Simulation summary

Formula  Space group  Case  Method  Remark  Result  observed
BaAl₂S₄  -  (100) thin film, ≈8-Å-thick layer with the outermost S substituted by Se, indices in the ordered crystal's lattice basis  optB88-vdW  -  computed lowest direct band-gap energy E_dir 3.065 eV  -
monoclinic Pb₆S₂Te₃Se  C2  -  r²SCAN  -  mean atomic volume 31 A^3/atom  -
MgScNi  P4/mmm  (110) surface, 4.5 Å film  HSE06  -  computed E_g 0.0 eV  -
monoclinic Cs₂AuCdO(010) surface  P2₁/m  4.9 Å thick layer  PBEsol  -  electron affinity 1.7 eV  -
orthorhombic RuAl₂  Fddd  -  HSE12  -  computed E_g 0.8 eV  band gap = 0.3 eV (polycrystal, 95% dense, Arrhenius fit of resistivity above 500 K)
tetragonal TmCo₂Ge₂  I4/mmm  -  HSE06  -  magnetization M 0.4 μ_B/atom  -
monoclinic SrCuInSe₃(001) surface  P2₁/m  17.0 Å thick layer  HSE12  -  computed lowest direct band-gap energy E_dir 1.356 eV  -
tetragonal Ni₄CuAl₃(110) surface  P4/mmm  4.1 Å thick layer  r²SCAN  -  WF 4.7 eV  -
tetragonal ZrMoAl₆  P4/mmm  yttrium replacing zirconium (Y_Zr), substituted fraction x = 1/4  r2SCAN+SOC  -  substitution energy 1.1 eV  -
wolframite-type FeMoO₄(110) surface  P2/c  3.6 Å thick layer  r²SCAN  doubtful: it includes the strain energy of another functional's geometry  E_surf 0.9 J/m^2  -
trigonal AuCu₅Sn₄Bi₂  P3m1  -  PBEsol  -  density of states within about 0.4 eV of the Fermi energy 0.394 states/eV per atom  -
CrIr4  I4/m  (001) surface, 3.8 Å film  r²SCAN  doubtful  E_surf 2.8 J/m^2  -
orthorhombic LaCuO₃  Pbcm  -  PBEsol  doubtful  orientationally averaged effective hole mass (harmonic average) 2.062 m₀  -
trigonal YScCu₂O₄(112̄0) surface  P3̄m1  5.0 Å thick layer  r²SCAN  -  valence band maximum below the vacuum level 3.9 eV  -
tetragonal Ti₄In₂C(001) surface  I4₁/amd  19.1 Å thick layer  HSE06  doubtful: it includes the strain energy of another functional's geometry  E_surf 1.2 J/m^2  -
tetragonal Mg₇NiO₈  P4/mmm  -  HSE06  -  computed largest spacing between adjacent energy levels near the Fermi level 3.546 eV; computed energy gap between occupied and unoccupied states 3.546 eV; maximum spin magnetic moment on a single atom 1.730 μ_B  -
orthorhombic K₂TlBr₃(010) surface  Immm  6.5 Å thick layer  HSE06  -  mean nearest-neighbour distance 3.227 angstrom; slab thickness between the outermost nuclei 3.415 angstrom; min. internuclear distance 3.191 angstrom  -
monoclinic Co₃Pd₂Ni₅  Cm  -  r²SCAN  -  lattice parameter along the a axis 9.153 angstrom; lattice constant b 2.576 angstrom; unit-cell parameter c 9.810 angstrom  -
Mg2CdHgSe4  P3m1  (11-20) surface, 8.6 Å film  N12  -  electron affinity 3.9 eV  -
Lu2TlF7  Cmmm  (100) surface, 13.7 Å film  PET-MAD-S 1.6 (machine-learned potential)  -  E_surf 0.5 J/m^2  -
tetragonal La₄Ag₃Sn  I4/mmm  -  r²SCAN  -  density of states within about 0.4 eV of the Fermi energy 0.969 states/eV per atom  -
CaIrSn  -  (100) film, about 11 Å thick (on the ordered crystal's own axes)  rMS-RPBEl  -  WF 3.2 eV  -
tetragonal VPd₅Cu₄(110) surface  P4/mmm  8.5 Å thick layer  PBEsol  -  WF 5.0 eV  -
tetragonal Y₂ZnIn  P4/mmm  -  LDA  doubtful: it includes the strain energy of another functional's geometry  formation energy per atom -0.5 eV atom⁻¹  -
cubic WMn₂  Fd3̄m  -  OFR2  -  density of states within about 0.4 eV of the Fermi energy 1.270 states/eV per atom  -
Mg2Cd3S5  R3m  Li substituting for Mg (site 1 of 2), 1 in 8  r²SCAN  -  lattice parameter along the a axis 4.080 angstrom; unit-cell parameter c 50.29 angstrom; mean distance between the dopant and its 4 nearest neighbours 2.458 angstrom; relative change in volume per atom -0.497 %  -
ZnFePO5  P-1  neutral Fe vacancy (site 2 of 2), 32-atom cell  HSE06  -  computed largest spacing between adjacent energy levels near the Fermi level 1.792 eV; computed energy gap between occupied and unoccupied states 1.792 eV; cell spin magnetic moment 4 μ_B; maximum spin magnetic moment on a single atom 3.487 μ_B  -
Mg2La3Ag  P4/mmm  (110) surface, 11.0 Å film  r2SCAN+SOC  -  density of states within about 0.2 eV of the Fermi energy 1.069 states/eV per atom  -
Hg2ZnSTe2  P3m1  (11-20) surface, 4.4 Å film  HSE06  -  computed lowest direct band-gap energy E_dir 2.354 eV  -
monoclinic ordered Hf₀.₅Zr₀.₂₅Ti₀.₂₅O₂  Pm  neutral antisite zirconium on the hafnium sublattice (Zr_Hf) (site 2 of 2), 24 atoms per supercell  PBEsol  -  average displacement of first-nearest-neighbor atoms away from the defect site 0.007 angstrom; maximum host-atom displacement Δr_max 0.015 angstrom  -
Zr2Mo3Si4  P21/c  neutral Zr vacancy, 36-atom cell  r²SCAN  -  density of states within about 0.4 eV of the Fermi energy 0.513 states/eV per atom  -
tetragonal Mg₂Pd₉In  P4/mmm  -  HSE06  -  density of states within about 0.4 eV of the Fermi energy 0.611 states/eV per atom  -